TaW5Ti2 (space group I4/mmm)
functional: PET-OMat-S (machine-learned potential)
lowest zone-centre optic mode frequency (negative when imaginary): 116.0 cm^-1

MgTe (magnesium telluride) (space group Cmc2₁)
functional: revTPSS
atomic volume: 34.1 Å^3/atom
measured: MgTe (P63mc): volume = 33.00 Å³/atom (diffraction)

In₂Ni₂Ge (space group P-3m1)
functional: r2SCAN meta-GGA
resistivity ρ at 300 K: 14.6 μΩ-cm

Ru2AgGa4 (space group I4/mmm)
functional: r2SCAN+SOC
calculated bandgap energy: 0.00 eV

GaCoRe₂ (space group F-43m)
functional: DFT (PBEsol)
second-order elastic constant C12: 263.1 GPa
second-order elastic constant C44: 112.5 GPa
max. atomic spin moment m_s: 1.312 μ_B
Poisson's ratio (Hill): 0.401

InAl3AsSb3 (space group Cm), +3% biaxial strain in the (001) plane
functional: HSE06 hybrid DFT
calculated lowest direct bandgap: 0.752 eV
E_strained − E_unstrained: 15.88 meV/atom
average in-plane stress (tensile positive): 2.853 GPa

Cs2TiCl4Br2 (space group C2/m)
functional: r2SCAN meta-GGA
atomic volume: 31.7 Å^3/atom

Mg4HgSeTe4 (space group Imm2)
functional: PET-OMAD-S (machine-learned potential)
formation energy per atom: -0.72 eV/atom

Pb₃MgSe₃Te (space group R3m)
functional: DD-RSH-CAM
calculated lowest direct bandgap: 2.147 eV

AlRuSc₂ (space group Fm-3m)
functional: PET-OMAD-S (machine-learned potential)
polycrystalline shear modulus in the Voigt-Reuss-Hill approximation: 38.63 GPa
VRH Young's modulus: 104.0 GPa
second-order elastic constant C11: 146.0 GPa
second-order elastic constant C12: 96.65 GPa
second-order elastic constant C44: 52.18 GPa
Poisson's ratio (Hill): 0.347

AlScN₂ (space group P3m1), -2.25% uniaxial strain along [11-20]
functional: G0W0+BSE
binding energy of the lowest zero-momentum exciton: 0.308 eV
energy of the lowest optically active exciton: 4.152 eV
index of refraction at 589 nm (excitons included): 2.502

SnSiGe₅C (space group Cm)
functional: DFT (PBEsol)
polycrystalline shear modulus in the Voigt-Reuss-Hill approximation: 47.42 GPa
VRH Young's modulus: 118.3 GPa
max. Γ phonon freq. (computed cell): 628.5 cm^-1
ΔH_mix relative to SnSi₆C (Cm) and SnGe₆C (Cm): 16.35 meV/atom
Poisson's ratio (Hill): 0.248
empirically predicted hardness H_V: 7.160 GPa

In2Al2NSb3 (space group P3m1)
functional: AM05
density of states within about 0.2 eV of the Fermi energy: 0.161 states/eV per atom

Bi₂In₂AuAg (space group F222)
functional: DFT (PBEsol)
bulk modulus: 68 GPa

Zn₂Cu₂ZrSr (space group P-3m1)
functional: r2SCAN meta-GGA
resistivity ρ at 300 K: 34.9 μΩ-cm

Ga2Te2Se (space group I41md)
functional: LC-ωPBE
atomic volume: 33.4 Å^3/atom

Al₄CuTi (space group P4/mmm)
functional: EAM (force field)
remark: doubtful: it relaxed to a cell whose proportions differ from the given one's by over 8%; without LO-TO splitting
highest optical phonon frequency at Γ: 281 cm^-1

HgAg₂SiS₄ (space group Pmn2₁)
functional: DFT (PBEsol)
lowest zone-centre optic mode frequency (negative when imaginary): 25.07 cm^-1

CoTiGe (space group P-62m), -3.6% uniaxial strain along [11-20], other dimensions held
functional: r2SCAN meta-GGA
net magnetic moment μ: 0.16 μB per atom

RaP2O6 (space group P-31m)
functional: DFT (PBEsol)
atomic volume: 12.1 Å^3/atom

YScIn2N4 (space group P4mm)
functional: HISS
calculated lowest direct bandgap: 2.310 eV
hole effective mass (harmonic mean over directions): 0.633 m_0
polycrystalline shear modulus in the Voigt-Reuss-Hill approximation: 128.2 GPa
VRH Young's modulus: 316.8 GPa
second-order elastic constant C11: 370.8 GPa
second-order elastic constant C12: 71.73 GPa

B1 calcium telluride, -1.2% biaxial strain in the (001) plane
functional: GW (G0W0@PBE)
calculated lowest direct bandgap: 3.890 eV

YHfN2 (space group R-3m)
functional: r2SCAN meta-GGA
length of lattice vector a: 3.298 angstrom
cell length c: 16.41 angstrom
crystallographic density D_x: 9.524 g/cm^3
average nearest-neighbor distance: 2.307 angstrom

PbIn₂CaBr₆ (space group R3)
functional: DFT (PBEsol)
low-frequency dielectric constant: 14.4